First-principles data

TM gives MgAl2B6 (P6/mmm) a volume per atom of 8.6 A^3/atom.

r2SCAN+D3(BJ) gives CsRbKSb (#216) a volume per atom of 40.9 A^3/atom.

rVV10 predicts that SnHfSSe3 (#156) has a volume per atom of 25.6 A^3/atom.

GGA-PBEsol gives InGa3As4 (Pmm2) (-0.5% biaxial strain in the (010) plane) a volume per atom of 23.8 A^3/atom.

HSE predicts that Ni2TaPO7 (Cm) (remark: not the ground state) has a volume per atom of 12.0 A^3/atom.

GGA-PBEsol predicts that Li2AcGaSe3S (#8) has a volume per atom of 22.5 A^3/atom.

LDA predicts that YZr3Al8 (#160) has a volume per atom of 17.6 A^3/atom.

HSE06+D3(BJ) gives TaNbPt2S6Se2 (#8) (-3% biaxial strain in the (001) plane) a volume per atom of 17.4 A^3/atom.

As measured, unstrained Sr2In2O5 (Ima2) has a volume of 15.46 Å³/atom (diffraction). PET-OMAD-S (machine-learned potential) predicts that brownmillerite-type Sr2In2O5 (+1% uniaxial strain along [001]) has a volume per atom of 15.5 A^3/atom.

As measured, unstrained NiWO4 (P2/c) has a volume of 10.65 Å³/atom (diffraction). SevenNet-0 (machine-learned potential) predicts that wolframite-type nickel(II) tungstate (+1% biaxial strain in the (001) plane) (remark: not the ground state) has a volume per atom of 11.4 A^3/atom.

HISS predicts that TaNb5S6 (#162) has a volume per atom of 15.1 A^3/atom.

r2SCAN-L gives VFeIrPt (#47) (remark: doubtful) a volume per atom of 13.8 A^3/atom.

HSE predicts that CsSbI6 (#166) has a volume per atom of 46.7 A^3/atom.

r2SCAN+SOC gives Mg2SiS4 (I-42m) a volume per atom of 23.4 A^3/atom.

r2SCAN+D3(BJ) gives Ba2Al2Se5 (#164) a volume per atom of 30.2 A^3/atom.

As measured, SrAl2O4 (P21) has a volume of 13.71 Å³/atom (diffraction). rigid-ion Morse (force field) predicts that SrAl2O4 (strontium aluminate) (#5) has a volume per atom of 13.3 A^3/atom.